| Formula | Symmetry | System | Functional | Remark | top zone-centre optical mode [cm-1] | experimental value |
|---|---|---|---|---|---|---|
| TiSi3C4 | P-4m2 | - | r²SCAN | without LO-TO splitting | 874 | - |
| hexagonal-diamond germanium | - | shear strain of +4.5% between the [0001] and [11-20] directions | r²SCAN | without LO-TO splitting | 295 | unstrained Ge (4-layer polytype, P63/mmc): highest zone-centre phonon 299 cm⁻¹ (powder, Raman) |
| ZnPt5 | C2/m | - | r²SCAN | without LO-TO splitting | 195 | - |
| NiAl4Sn | P4/mmm | - | LDA | without LO-TO splitting | 352 | - |
| KInS2 | I-4m2 | - | r²SCAN | without LO-TO splitting | 300 | - |
| gadolinium(III) arsenate | I4_1/amd | shear strain of +2.25% between the [110] and [001] directions | HSE06 | without LO-TO splitting | 894 | unstrained GdAsO4 (I41/amd): highest zone-centre phonon 887 cm⁻¹ (polarised Raman) |
| Hg4CdSe2Te3 | Imm2 | (010) in-plane biaxial strain of -0.5% | r²SCAN | without LO-TO splitting | 171 | - |
| CdGaSbSe | R3m | - | HSE06 | without LO-TO splitting | 224 | - |
| CaYB2O6 | R-3 | - | PBEsol | without LO-TO splitting | 1229 | - |
| ordered Sc0.5Ga0.5N | P2/m | (100) in-plane biaxial strain of +1.2% | HSE06 | without LO-TO splitting | 722 | - |
| Mn6InGaC2 | Fm-3m | +2% [001] uniaxial strain | PBEsol | without LO-TO splitting | 719 | - |
| TiW3 | Immm | - | SevenNet-l3i5 (machine-learned potential) | without LO-TO splitting | 207 | - |
| Ga2PbBr6 | R3 | (0001) in-plane biaxial strain of -1.5% | r²SCAN+D3(BJ) | without LO-TO splitting | 314 | - |
| Cu2GaAlS3Se | P1 | on the lattice of Cu2InAlS3Se | r²SCAN | without LO-TO splitting | 394 | - |
| Cd3MgSTe3 | R3m | - | r²SCAN | without LO-TO splitting | 283 | - |
| Zr3Sn | Cmcm | - | HSE06 | without LO-TO splitting | 209 | - |